Calculations on Sr4Bi2Te in #122 with hybrid DFT (HSE06) yield a computed minimum direct band gap of 1.53 eV.

With r2SCAN+rVV10, we obtain for SbAsSe3 in #5 a bulk modulus B of 19 GPa.

With strained cells' levels (r2SCAN, without spin-orbit coupling), we obtain for TaCu3Po4 in #215 (temperature: 900, bands: hse06, carriers: electrons, doping: 19) a CBM deformation potential E_def of 2.0 eV.

Calculations on Cu2ZnMn5Te8 in #115 (double counting: fixed, bands: r2scan, kelvin: 600, wavelength: 5000) with r2SCAN+DMFT at 600 K with no U on the anions and a fixed double counting, paramagnetic, from the conductivity under 0.5 eV yield a plasma energy from the DMFT conductivity integrated up to 0.5 eV of 2.08 eV.

With r2SCAN+U, we obtain for ErCuO2 in #13 (remark: 4f levels left out) a computed minimum direct band gap of 2.34 eV.

With AMSET without the carriers' screening of phonons (r2SCAN's bands fitted to HSE06's, with spin-orbit coupling), we obtain for Mg3SbAs in #156 (temperature: 600, bands: hse06, carriers: electrons, doping: 19) a Seebeck coefficient calculated with AMSET at 600 K and an electron concentration of 10¹⁹ cm⁻³ of -376 μV K⁻¹, a maximum n-type power factor at 600 K (AMSET) of 29.9 μW/(cm K²), an n-type PF_max at 600 K (AMSET, best axis) of 35.9 μW/(cm K²), an n-type power factor anisotropy at 600 K (AMSET, best-axis peak over worst-axis value at the same doping) of 2.1 and a peak n-type ZT at 600 K with an assumed lattice thermal conductivity of 0.92.

In experiments on Mg0.5Zn0.5O (alloy, P63mc), the band gap is 4.5 eV (film). Calculations on ordered Mg0.5Zn0.5O in #156 with DFT (r2SCAN) yield a computed minimum direct band gap of 2.31 eV.

With r2SCAN's bands fitted to HSE06's (with spin-orbit coupling), we obtain for BaCu2SiTe4 in Cc (temperature: 600, bands: hse06, carriers: holes, doping: 19) an Eg used (HSE06+SOC) of 0.93 eV.

With r2SCAN+rVV10, we obtain for Sn4AsSe3 in #166 an E_form of -0.33 eV per atom.

Calculations on Sc6Fe16Ga7Ge in #225 with DFT (r2SCAN) yield a mean linear thermal expansion coefficient at 300 K within the full quasi-harmonic approximation (r2SCAN) of 9.1 ×10⁻⁶ K⁻¹, a r²SCAN fraction of the positive part of CTE(300 K) compensated by modes with γi < 0 of 14 % and an estimated high-temperature thermal pressure coefficient (r2SCAN) of 2.96 MPa/K.

Calculations on the La3TeI7 (10-10) surface in #156 with r2SCAN+rVV10 yield a surface energy γ of 0.34 J/m2.

Calculations on YWO4 in #65 with HSE06, on the structure from r2SCAN+U yield an electronic dielectric constant of 4.47.

With r2SCAN, for the best-conducting or the mean polarisation, we obtain for Sc4SbS2 in #63 (remark: above a zero of ε1 at 0.32 eV that is too damped to count) a lowest plasmon energy (best-conducting or mean polarization) of 17.24 eV.

Calculations on LiMg2O2F in P-3m1 with r2SCAN+U yield a computed minimum direct band gap of 4.35 eV.

Calculations on the TiPd3Pt4 (001) surface in #139 with DFT (r2SCAN) yield a surface energy γ of 1.76 J/m2.

Calculations on TiPdPb in #81 with DFT (r2SCAN) yield an atomic volume of 20.5 Å³/atom.

With DFT (r2SCAN), we obtain for the Fe8Co7Ni (001) surface in #123 a surface energy γ of 2.44 J/m2.

Calculations on Zr4BN3 in #221 with isotropic Eliashberg theory in r2SCAN yield a Tc (isotropic Migdal–Eliashberg) of 5.3 K.

With r2SCAN+rVV10, from the Fermi surface, we obtain for Cu3In in #59 an average plasma frequency ωp of 8.21 eV.

Calculations on the Ti6Sn7O26 (201) surface in #14 with DFT (r2SCAN) yield a surface energy γ of 1.45 J/m2.

Calculations on wulfenite (PbMoO4) in I41/a (temperature: 900, bands: hse06, carriers: electrons, doping: 19) with perturbation theory (r2SCAN) yield an ion-clamped dielectric constant passed to AMSET of 4.9.

With hybrid DFT (HSE06), we obtain for ScSe2 in C2/m a computed minimum direct band gap of 1.69 eV.

With r2SCAN+U, we obtain for Ni9O14 in P-1 a ρ of 5.33 g/cm³ and an energy relative to the most stable decomposition products of 63 meV/atom.

With PBEsol+DMFT at 600 K with no U on the anions, we obtain for Fe3O5 in #15 (double counting: following, bands: pbesol, kelvin: 600, wavelength: 633) (remark: as a metal, which may be false) a paramagnetic-phase gap from DMFT optics of 0.0 eV, a reflectance at a wavelength of 633 nm from dynamical mean-field theory of 16 %, an absorption coefficient at a wavelength of 633 nm from dynamical mean-field theory of 13.0 per μm, a DMFT optical spectral weight below 0.5 eV relative to band theory of 21 %, a solar absorptance αs of the smooth metallic surface (DMFT) of 79 % and a T_vis of a 10 nm metal film from DMFT of 73 %.

With DFT-PBEsol, we obtain for SrLa7Ni4Se8S8 in Cm a bulk modulus B of 81 GPa.

Calculations on Bi10SiF6 in #2 with hybrid DFT (HSE06) yield a computed energy band gap of 0.00 eV.

With DFT (r2SCAN), we obtain for Hf2ZrB4 in #71 an E_form of -0.91 eV per atom.

With r2SCAN, for the best-conducting or the mean polarisation, we obtain for Na2As in I4/mcm a photon energy at which the imaginary part of the interband dielectric function reaches 1 (highest-conductivity polarization or polarization average) of 3.69 eV and a lowest plasmon energy (best-conducting or mean polarization) of 3.15 eV.

With r2SCAN+rVV10, we obtain for Sn3TeSe2 in P21/c an E_form of -0.40 eV per atom.

Calculations on hafnium monosilicide (HfSi) in #63 with HSE06, intrinsic part, bands filled at 300 K yield a HSE06 SHC of -1024 ħ/e S/cm and a collinear spin Hall conductivity from HSE06 with spins parallel to the spin current of 163 ħ/e S/cm.

With DD-r2SCANH with spin-orbit coupling, we obtain for RuSi2Se2 in #14 a computed energy band gap of 1.15 eV.

With DFT-PBEsol, we obtain for Re6OsPt in #187 a total magnetic moment per atom of 0.00 μB per atom.